{"formula": "In3GaScAlP6", "sg": "C2", "xc": "r²SCAN", "onset of strong absorption (10 per μm) [eV]": 2.555, "reflectance at 589 nm [%]": 32.59, "refractive index at 589 nm": 3.660, "extinction coefficient at 589 nm": 0.054, "refractive index at 193 nm": 1.593, "extinction coefficient at 193 nm": 2.388}
{"formula": "BaSrGeS4", "sg": "P21/m", "xc": "HSE06", "onset of strong absorption (10 per μm) [eV]": 4.475, "reflectance at 589 nm [%]": 14.62, "refractive index at 589 nm": 2.238, "extinction coefficient at 589 nm": 0.000, "refractive index at 193 nm": 2.811, "extinction coefficient at 193 nm": 1.197}
{"formula": "CaPb3Mo2O10", "sg": "Pmm2", "xc": "HSE06", "onset of strong absorption (10 per μm) [eV]": 3.515, "reflectance at 589 nm [%]": 14.65, "refractive index at 589 nm": 2.240, "extinction coefficient at 589 nm": 0.000, "refractive index at 193 nm": 2.359, "extinction coefficient at 193 nm": 1.277}
{"formula": "Zn4As7P", "sg": "P1", "xc": "B1WC", "onset of strong absorption (10 per μm) [eV]": 2.426, "reflectance at 589 nm [%]": 32.80, "refractive index at 589 nm": 3.680, "extinction coefficient at 589 nm": 0.003, "refractive index at 193 nm": 2.016, "extinction coefficient at 193 nm": 2.728}
{"formula": "In4Hf3O12", "sg": "P1", "xc": "r2SCAN+rVV10", "onset of strong absorption (10 per μm) [eV]": 4.550, "reflectance at 589 nm [%]": 12.95, "refractive index at 589 nm": 2.124, "extinction coefficient at 589 nm": 0.000, "refractive index at 193 nm": 2.451, "extinction coefficient at 193 nm": 0.799}
{"formula": "SrCa3Zr4O12", "sg": "Pm", "xc": "r²SCAN", "onset of strong absorption (10 per μm) [eV]": 4.902, "reflectance at 589 nm [%]": 12.78, "refractive index at 589 nm": 2.113, "extinction coefficient at 589 nm": 0.000, "refractive index at 193 nm": 2.493, "extinction coefficient at 193 nm": 1.168}
{"formula": "Ca12SnSi3O4", "sg": "Im-3m", "xc": "PBE0", "onset of strong absorption (10 per μm) [eV]": 1.203, "reflectance at 589 nm [%]": 31.53, "refractive index at 589 nm": 3.149, "extinction coefficient at 589 nm": 1.088, "refractive index at 193 nm": 1.292, "extinction coefficient at 193 nm": 1.875}
{"formula": "Sn2Pb3STe4", "sg": "Imm2", "xc": "mBJ", "onset of strong absorption (10 per μm) [eV]": 1.323, "reflectance at 589 nm [%]": 59.11, "refractive index at 589 nm": 5.000, "extinction coefficient at 589 nm": 3.593, "refractive index at 193 nm": 1.231, "extinction coefficient at 193 nm": 1.715}
{"formula": "Bi2Sb2SeTe5", "sg": "P2/m", "xc": "HLE16", "onset of strong absorption (10 per μm) [eV]": 1.289, "reflectance at 589 nm [%]": 61.50, "refractive index at 589 nm": 5.845, "refractive index at 193 nm": 0.980, "extinction coefficient at 193 nm": 0.753}
{"formula": "Al3GaGe2O10", "sg": "Pnn2", "xc": "HSE06", "onset of strong absorption (10 per μm) [eV]": 6.864, "reflectance at 589 nm [%]": 6.215, "refractive index at 589 nm": 1.664, "extinction coefficient at 589 nm": 0.000, "refractive index at 193 nm": 1.926, "extinction coefficient at 193 nm": 0.070}
{"formula": "Cd4S3Te", "sg": "Cm", "xc": "SCAN", "onset of strong absorption (10 per μm) [eV]": 2.806, "reflectance at 589 nm [%]": 21.50, "refractive index at 589 nm": 2.705, "extinction coefficient at 589 nm": 0.234, "refractive index at 193 nm": 1.650, "extinction coefficient at 193 nm": 1.786}
{"formula": "rock-salt KBr", "sg": "Fm-3m", "xc": "PBEsol", "onset of strong absorption (10 per μm) [eV]": 5.256, "reflectance at 589 nm [%]": 7.318, "refractive index at 589 nm": 1.742, "extinction coefficient at 589 nm": 0.000, "refractive index at 193 nm": 2.406, "extinction coefficient at 193 nm": 0.645, "expt.": "refractive index = 1.5594 (fcc, at 589 nm)"}
{"formula": "silver tetrathioarsenate", "sg": "Pmn21", "xc": "mTASK", "onset of strong absorption (10 per μm) [eV]": 2.345, "reflectance at 589 nm [%]": 22.44, "refractive index at 589 nm": 2.768, "extinction coefficient at 589 nm": 0.277, "refractive index at 193 nm": 1.968, "extinction coefficient at 193 nm": 0.920}
{"formula": "NaAg5As2S8", "sg": "Pm", "xc": "M08-HX", "onset of strong absorption (10 per μm) [eV]": 4.822, "reflectance at 589 nm [%]": 13.86, "refractive index at 589 nm": 2.186, "refractive index at 193 nm": 2.623, "extinction coefficient at 193 nm": 0.518}
{"formula": "zinc-blende BP", "sg": "F-43m", "xc": "MGGAC", "onset of strong absorption (10 per μm) [eV]": 4.242, "reflectance at 589 nm [%]": 24.05, "refractive index at 589 nm": 2.925, "extinction coefficient at 589 nm": 0.000, "refractive index at 193 nm": 5.233, "extinction coefficient at 193 nm": 1.862, "expt.": "refractive index = 2.98 (single crystal, Brewster angle at 778 nm)"}
{"formula": "α-PbO2-type germanium(IV) oxide", "xc": "PBEsol", "onset of strong absorption (10 per μm) [eV]": 4.591, "reflectance at 589 nm [%]": 15.17, "refractive index at 589 nm": 2.274, "extinction coefficient at 589 nm": 0.063, "refractive index at 193 nm": 2.452, "extinction coefficient at 193 nm": 0.601, "expt.": "GeO2 (hexagonal, P3121): refractive index = 1.71"}
{"formula": "barium molybdate(VI)", "sg": "C2/c", "xc": "optPBE-vdW", "onset of strong absorption (10 per μm) [eV]": 4.161, "reflectance at 589 nm [%]": 13.85, "refractive index at 589 nm": 2.186, "extinction coefficient at 589 nm": 0.000, "refractive index at 193 nm": 2.288, "extinction coefficient at 193 nm": 0.760}
{"formula": "Ir4As4Te3Se", "sg": "R3", "xc": "HSE06", "onset of strong absorption (10 per μm) [eV]": 2.480, "reflectance at 589 nm [%]": 39.18, "refractive index at 589 nm": 4.345, "extinction coefficient at 589 nm": 0.073, "refractive index at 193 nm": 2.046, "extinction coefficient at 193 nm": 2.587}
{"formula": "CdMg3ZnO5", "sg": "P1", "xc": "HSE06", "onset of strong absorption (10 per μm) [eV]": 4.126, "reflectance at 589 nm [%]": 8.225, "refractive index at 589 nm": 1.804, "extinction coefficient at 589 nm": 0.000, "refractive index at 193 nm": 1.835, "extinction coefficient at 193 nm": 0.391}
{"formula": "CaMgTe2Mo2O12", "sg": "P-4", "xc": "r2SCAN+rVV10", "onset of strong absorption (10 per μm) [eV]": 3.443, "reflectance at 589 nm [%]": 15.70, "refractive index at 589 nm": 2.312, "extinction coefficient at 589 nm": 0.000, "refractive index at 193 nm": 2.334, "extinction coefficient at 193 nm": 0.935}
{"formula": "Ag3Sc2AlO6", "sg": "C2/m", "xc": "HISS", "onset of strong absorption (10 per μm) [eV]": 4.837, "reflectance at 589 nm [%]": 13.66, "refractive index at 589 nm": 2.173, "extinction coefficient at 589 nm": 0.000, "refractive index at 193 nm": 2.379, "extinction coefficient at 193 nm": 1.560}
{"formula": "LiMg2InSe4", "sg": "Ama2", "xc": "PBEsol", "onset of strong absorption (10 per μm) [eV]": 2.638, "reflectance at 589 nm [%]": 21.82, "refractive index at 589 nm": 2.742, "extinction coefficient at 589 nm": 0.159, "refractive index at 193 nm": 2.061, "extinction coefficient at 193 nm": 1.760}
{"formula": "Pb2HfZrO6", "sg": "R-3", "xc": "PBEsol", "onset of strong absorption (10 per μm) [eV]": 3.117, "reflectance at 589 nm [%]": 21.93, "refractive index at 589 nm": 2.761, "extinction coefficient at 589 nm": 0.000, "refractive index at 193 nm": 2.332, "extinction coefficient at 193 nm": 2.062}
{"formula": "silver tetracyanoborate", "sg": "P-43m", "xc": "evGW0@PBEsol", "onset of strong absorption (10 per μm) [eV]": 8.163, "reflectance at 589 nm [%]": 4.021, "refractive index at 589 nm": 1.502, "extinction coefficient at 589 nm": 0.000, "refractive index at 193 nm": 1.660, "extinction coefficient at 193 nm": 0.000}